First-principles data

We ran optB88-vdW on rhombohedral Co3VZr2 (R-3m) and found that its volume is 14.2 Å3/atom.
When orthorhombic Zn3MgSe2Te2 (Cmm2) is calculated with r2SCAN, the volume is 26.5 Å3/atom.
When YBiO3 (R-3) is calculated with PBEsol, the volume is 15.2 Å3/atom.
We ran PET-OMAD-S (machine-learned potential) on monoclinic Mo2Ti3C5 (C2/m) and found that its volume is 10.0 Å3/atom.
When PuRh3 (R-3m) is calculated with PBEsol (remark: doubtful: a missing or small moment may come from starting with too little spin, or none), the volume is 15.2 Å3/atom. Experiment gives PuRh3 (Pm-3m) a volume of 16.51 Å³/atom (diffraction).
When K2NaLi3Ni2O4 (C222) is calculated with PET-OMat-S (machine-learned potential), the volume is 14.2 Å3/atom.
We ran PET-MAD-S 1.6 (machine-learned potential) on orthorhombic Nb2TaTi3GeSi2 (Amm2) and found that its volume is 16.0 Å3/atom.
We ran MACE-MPA-0 (machine-learned potential) on tetragonal Hg2PdZr (P4/mmm) (remark: doubtful: it relaxed to a cell whose proportions differ from the given one's by over 8%) and found that its volume is 20.1 Å3/atom.
We ran PET-OMat-S (machine-learned potential) on tetragonal Fe2Sr2Ca3BaO12 (P-4) and found that its volume is 14.0 Å3/atom.
We ran SevenNet-l3i5 (machine-learned potential) on monoclinic Cd3Pb4Te2SSe4 (Cm) and found that its volume is 29.1 Å3/atom.
We ran PET-OMat-S (machine-learned potential) on monoclinic In2ZnMgAs2Se2 (Pm) and found that its volume is 27.7 Å3/atom.
When orthorhombic CoFeRh8 (Cmmm) is calculated with PBEsol, the volume is 13.0 Å3/atom.